Calculated properties

[hybrid DFT (HSE06)] orthorhombic Fe8MnNiPd2 (Pmm2, no. 25), +2.4% uniaxial strain along [001]: net moment = 2.5 μB/atom
[DFT (r2SCAN)] CrPd4Au3 (I4/mmm), spins alternating (110) planes: net moment = 0.0 μB/atom
[DFT (LDA)] orthorhombic Co5CuNi2 (Cmmm, no. 65): net moment = 1.1 μB/atom
[DFT (PBEsol)] cubic FeMoSe6Sr2 (Fm-3m, no. 225): net moment = 0.5 μB/atom
[hybrid DFT (HSE06)] Gd4BiSbN4 (P4/mmm): net moment = 2.4 μB/atom
[DFT (PBEsol)] tetragonal Co4GePtRu2Si4 (I4mm, no. 107): net moment = 0.1 μB/atom
[DFT (PBEsol)] hexagonal Ni5Pd (P-62m, no. 189): net moment = 0.6 μB/atom
[DFT (r2SCAN)] inverse Heusler CoFe2Si, +1% biaxial strain in the (001) plane: net moment = 1.3 μB/atom; vs lab value: unstrained CoFe2Si (F-43m): saturation moment per atom 1.22 μB (polycrystal, 5 K, SQUID magnetometry at 5 T)